[GGA-PBE] Ce3In in #221: magnetization M = 0.50 Bohr magnetons per atom
[GGA-PBEsol] Co9Ag2Cu in #6, [100], [010] shear strain component = +1.5%: magnetization M = 1.20 Bohr magnetons per atom
[DFT-LDA] MnFe6Co in #123, P4/mmm chemical order, 100% hetero-pairs: magnetization M = 2.01 Bohr magnetons per atom
[GGA-PBE] Heusler Co2FeGe in #225: magnetization M = 1.42 Bohr magnetons per atom; vs measured: net moment = 1.44 μB/atom
[GGA-PBE] LiLa2RuO6 in #14, -2.25% biaxial (010) strain at constant perpendicular cell length: magnetization M = 0.30 Bohr magnetons per atom
[GGA-PBEsol] Fe3CoPt3 in #8: magnetization M = 1.58 Bohr magnetons per atom
[GGA-PBEsol] Mn2TiMoO7 in #8, in the unit cell of Mn2GeMoO7: magnetization M = 0.91 Bohr magnetons per atom
[PBEsol+U] ZnNi3O4 in #166, ε_biax = -1% in the (0001) plane: magnetization M = 0.00 Bohr magnetons per atom
[AM05] HfTi2VO8 in #3: magnetization M = 0.08 Bohr magnetons per atom
[PBE+U] Na3Cr2CoO6 in C2/m: magnetization M = 0.00 Bohr magnetons per atom
[GGA-PBE] CoAg in #194, moments aligned ferromagnetically: magnetization M = 0.90 Bohr magnetons per atom
[RPBE] SrZrFe4 in #216, moments aligned ferromagnetically: magnetization M = 1.22 Bohr magnetons per atom
[GGA-PBE] Mn23B3C3 in R3m: magnetization M = 0.49 Bohr magnetons per atom
[rSCAN] Ni2PdSn in #225, in the unit cell of Ni2CuSn: magnetization M = 0.00 Bohr magnetons per atom
[LDA+U] olivine LiFePO4 (remark: not the ground state): magnetization M = 0.57 Bohr magnetons per atom; vs measured: saturation moment per atom = 0.6286 μB (orthorhombic olivine, single crystal, in a saturating field, 5 K, pulsed-field magnetization)
[PBE+U] LiCuMnO3 in #12: magnetization M = 0.00 Bohr magnetons per atom
[GGA-PBEsol] FeSbS2Te2 in #187: magnetization M = 0.23 Bohr magnetons per atom
[GGA-PBE] Rh3Ni2Al2P in #55: magnetization M = 0.00 Bohr magnetons per atom
[GGA-PBEsol] TaV2MoSe6 in #146 (remark: doubtful): magnetization M = 0.27 Bohr magnetons per atom
[GGA-PBEsol] Fe2CoNiB4 in #6, ε_biax = -0.5% in the (100) plane: magnetization M = 0.14 Bohr magnetons per atom
[PBE+D3(BJ)] V2S2SeTe in #156: magnetization M = 0.23 Bohr magnetons per atom
[GGA-PBEsol] Mn3Ag2Al5 in #123: magnetization M = 0.65 Bohr magnetons per atom
[GGA-PBE] CsCl-type MnZn, ε_biax = -1.6% in the (001) plane: magnetization M = 0.00 Bohr magnetons per atom
[GGA-PBE] Sc3V3Tl2C2 in P-4m2, +1% biaxial strain in the (110) plane: magnetization M = 0.31 Bohr magnetons per atom